Calculated properties

GaAl2Ni9 (No. 123)
functional: TASK
DOS within ~0.4 eV of EF: 0.674 states/eV per atom
spin polarization around the Fermi energy: -60.90 %
maximum local spin moment: 0.350 μ_B

Pb4SrSeS4 (No. 44)
functional: HSE
mean interatomic distance between sulfur and its 6 nearest neighbouring atoms: 3.004 Å

BiAuRb2Cs3Sb (No. 160)
functional: LDA
me*: 0.16 m_e

InPt2Y (No. 11), (010) surface, 4.4 Å slab
functional: r2SCAN+SOC
remark: doubtful
DOS within ~0.2 eV of EF: 0.420 states/eV per atom

Pt3Si (No. 62), aluminum-on-silicon substitution, site fraction 1/8
functional: HSE03
DOS within ~0.4 eV of EF: 0.237 states/eV per atom

TiRu2PbO6 (No. 146), gallium-on-lead substitution, site fraction 1/4
functional: r2SCAN+rVV10
remark: doubtful: it includes the strain energy of another functional's geometry
substitutional energy: -1.52 eV

SnNi5Se2 (No. 139), 2D sheet, number of layers: 2
functional: HSEsol
E_vac − EF: 5.11 eV

AlB3N2P2 (No. 8), 2D sheet, 1L nanosheet
functional: HSE12
theoretical lowest direct band-gap energy E_dir: 3.566 eV

ThNAt (P4/nmm), neutral N vacancy, 24-atom cell
functional: TASK
total magnetic moment per cell: 1 μ_B
maximum local spin moment: 0.135 μ_B

Rh4FeSi2 (No. 166), (10-11) surface, 10.4 Å slab
functional: vdW-DF-C09
theoretical band-gap energy: 0.00 eV

La3ZnN (R-3c), (11-20) surface, 14.1 Å film
functional: r²SCAN
E_vac − EF: 2.18 eV

PtS2 (platinum(IV) sulfide) (No. 166), 2D sheet, number of layers: 3
functional: HSEsol
theoretical band-gap energy: 1.73 eV
observed: PtS2 (1T layered, P-3m1): band gap = 1.03 eV (few layers, film, 3.8 nm, 77 K, STS)

ZrTe (zirconium monotelluride) (No. 187), manganese-on-zirconium substitution, site fraction 1/18
functional: GGA-PBEsol
DOS within ~0.4 eV of EF: 0.356 states/eV per atom
spin polarization around the Fermi energy: 15.64 %
total magnetic moment per cell: 3.679 μ_B
maximum local spin moment: 3.839 μ_B

Au4SnSiSb2 (Imma)
functional: LDA
DOS within ~0.4 eV of EF: 0.409 states/eV per atom

WZn2O4 (No. 15)
functional: PET-MAD-S 1.6 (machine-learned potential)
V/N: 13.4 Å³ per atom

InSeS (P21/c), Ga substituting for In, 1 in 8
functional: r²SCAN
lattice parameter along the a axis: 5.446 Å
lattice parameter b: 8.635 Å
lattice parameter c: 6.646 Å
average nearest-neighbor distance at the 5-coordinate dopant site: 2.473 Å
ΔV/V (per-atom volumes): -1.942 %

In2GaAsSb2 (I-4m2), (100) surface, 4.4 Å film
functional: HISS+SOC
IP: 5.31 eV

CuCs5Sb2 (No. 166), neutral antimony antisite on the copper site, 32-site supercell
functional: HSE
mean radial displacement of the defect's first coordination shell (positive outward): -0.025 Å
largest host-atom relaxation distance: 0.786 Å

Mn5Si3-type Y5Si3, antimony-on-silicon substitution, site fraction 1/12
functional: PET-OMat-S (machine-learned potential)
substitutional energy: -0.59 eV

Nb3Ti13 (No. 38), hafnium-on-titanium substitution (site 1 of 7), site fraction 1/26
functional: HSE
substitutional energy: 0.22 eV

SrAg3Al2 (P6/mmm)
functional: SOGGA
DOS within ~0.4 eV of EF: 0.470 states/eV per atom

ScGe2TaO8 (No. 119), chlorine-on-oxygen substitution (site 1 of 2), site fraction 1/32
functional: HSE
lattice parameter along the a axis: 6.616 Å
lattice parameter c: 6.239 Å
⟨dNN⟩ at the dopant site: 2.415 Å
ΔV/V (per-atom volumes): 2.153 %

BaGeP2 (I-42d)
functional: PET-OMAD-S (machine-learned potential)
G_Hill: 20.32 GPa
aggregate Young's modulus Y (VRH): 53.27 GPa
elastic modulus C11: 105.8 GPa
elastic modulus C12: 48.71 GPa
elastic modulus C13: 28.18 GPa
elastic modulus C33: 47.19 GPa

Ni2YLa2B2N3 (No. 139), sulfur-on-nitrogen substitution (next to 1 B), site fraction 1/15
functional: rMS-RPBEl
DOS within ~0.4 eV of EF: 0.395 states/eV per atom